La2Al2I (P63/mmc): theory against experiment

### Lattice constant a
| source | value | notes |
|---|---|---|
| expt. | 4.372 Å | - |
| r2SCAN | 4.398 Å | calculated |
| PBEsol | 4.362 Å | calculated |
| PBE | 4.398 Å | calculated |

### Volume
| source | value | notes |
|---|---|---|
| expt. | 29.14 Å³/atom | diffraction |
| PBE | 29.68 Å³/atom | calculated |
| PET-OMAD-S (machine-learned potential) | 28.19 Å³/atom | calculated |
| PET-OMat-S (machine-learned potential) | 29.68 Å³/atom | calculated |
| r2SCAN+rVV10 | 29.36 Å³/atom | calculated |
| r2SCAN | 29.82 Å³/atom | calculated |
| PBEsol | 28.39 Å³/atom | calculated |

### Lattice constant c
| source | value | notes |
|---|---|---|
| expt. | 17.605 Å | - |
| r2SCAN | 17.8 Å | calculated |
| PBE | 17.71 Å | calculated |
| PBEsol | 17.23 Å | calculated |